Calculated properties

triclinic As4S3O (P1) (biaxially strained by -1.5% in the (001) plane) was studied in r2SCAN+D3(BJ), where its V/N equals 22 Å^3/atom.
2H delafossite AuAlO2 was studied in HSE06, where its V/N equals 11 Å^3/atom.
Within MACE-MPA-0 (machine-learned potential), trigonal CaAg2As2 (P-3m1) (remark: doubtful: it relaxed to a cell whose proportions differ from the given one's by over 8%) is found to have a V/N of 23 Å^3/atom.
tetragonal Mg2LaCu2 (I4/mmm) was studied in r²SCAN, where its V/N equals 21 Å^3/atom.
monoclinic Be2ZnCdSe4 (Pm) was studied in r2SCAN+D3(BJ)-ATM, where its V/N equals 21 Å^3/atom.
Within rVV10, monoclinic V2Pt2S6TeSe (Cm) is found to have a V/N of 20 Å^3/atom.
Within r2SCAN+SOC, cubic MgGa (Pm-3m) is found to have a V/N of 19 Å^3/atom. In experiments on MgGa (I41/a), the volume is 19.16 Å³/atom (diffraction).
Within r²SCAN, rhombohedral Ge3Sn2S3Se2 (R3m) (at 2 GPa) is found to have a V/N of 23 Å^3/atom.
orthorhombic BaZrS3 (Cmmm) was studied in HSE06, where its V/N equals 25 Å^3/atom.
rhombohedral HgZnSe2 (R3m) was studied in SCAN+rVV10, where its V/N equals 25 Å^3/atom.
Within r2SCAN+SOC, TiRh2In (Fm-3m) is found to have a V/N of 16 Å^3/atom.
Within HSE12s, Ga4C2SSe (I-4) is found to have a V/N of 16 Å^3/atom.
Within MS2, rhombohedral CaCAs2 (R-3m) is found to have a V/N of 30 Å^3/atom.
Within r²SCAN, rhombohedral Cd3HgSeTe3 (R3m) is found to have a V/N of 34 Å^3/atom.
CrB-type ScSi (Cmcm) was studied in LDA, where its V/N equals 17 Å^3/atom.
PtNi2Si4 (R-3m) (at 3 GPa) was studied in HSEsol, where its V/N equals 13 Å^3/atom.
Within HSE06, Y4Sc2WO12 (P1) is found to have a V/N of 13 Å^3/atom.
Within r²SCAN, triclinic In2SnS5 (P1) is found to have a V/N of 30 Å^3/atom.
ilmenite-type CuVO3 (R-3) was studied in OFR2, where its V/N equals 10 Å^3/atom.
In2Ga5P3Bi4 (R3m) was studied in r²SCAN, where its V/N equals 28 Å^3/atom.
Within GAM, cubic YPt4In (F-43m) is found to have a V/N of 19 Å^3/atom.
Within HSE06, Cd4HgSe5 (R3m) (at 4 GPa) is found to have a V/N of 27 Å^3/atom.
Within LDA, SbH (P21/m) is found to have a V/N of 19 Å^3/atom.
Within PET-MAD-S 1.6 (machine-learned potential), rhombohedral Al3B2As5 (R3m) is found to have a V/N of 19 Å^3/atom.
trigonal Tl2S (P-3m1) was studied in optB86b-vdW (remark: doubtful: it relaxed to a cell whose proportions differ from the given one's by over 8%), where its V/N equals 30 Å^3/atom. As measured, it has a volume of 28.71 Å³/atom (diffraction).
orthorhombic IrPt2 (Immm) was studied in HSE06, where its V/N equals 15 Å^3/atom.
Within GGA-PBEsol, GaAlNP (P2221) is found to have a V/N of 15 Å^3/atom.
rhombohedral AuInS2 (R-3m) was studied in PET-OMAD-S (machine-learned potential), where its V/N equals 23 Å^3/atom.
orthorhombic MnO (Cmc2_1) was studied in PBEsol+U (remark: doubtful: it relaxed to a cell whose proportions differ from the given one's by over 8%), where its V/N equals 13 Å^3/atom. Experimentally, MnO (Fm-3m) has a volume of 10.96 Å³/atom (diffraction).
Within HISS, monoclinic Ba4Pt (P2/m) is found to have a V/N of 56 Å^3/atom.
Within r2SCAN+D3(BJ)-ATM, tetragonal Cu2InAlS4 (I-42m) is found to have a V/N of 19 Å^3/atom.
Within GGA-PBEsol, monoclinic ZnCdGa4O8 (C2/m) is found to have a V/N of 11 Å^3/atom.